SevenNet-0 (machine-learned potential) run on ScSiO (space group R-3m) (remark: without LO-TO splitting) finished: highest zone-center phonon frequency = 460 cm⁻¹
GGA-PBEsol run on Ba2CoUO6 (space group Fm-3m) finished: density = 7.843 g/cm³, mean distance to the nearest neighbour = 2.229 Å, lattice constant a = 8.269 Å, mean distance from the Co site to its 6 nearest neighbours = 2.051 Å [lab value: a = 8.374 Å (experimental value quoted from Galasso)]
HSE06+D3 run on HgS (mercury(II) sulfide) (space group No. 62) finished: density = 7.396 g/cm³, mean distance to the nearest neighbour = 2.356 Å, lattice constant a = 7.238 Å, lattice constant b = 6.571 Å, lattice constant c = 4.393 Å, mean distance from the S site to its 2 nearest neighbours = 2.359 Å [lab value: HgS (alpha, P3121): density = 8.1 g/cm³ (298 K)]
WC run on GaAlPSb (space group No. 115) finished: mean electron effective mass = 0.09 electron masses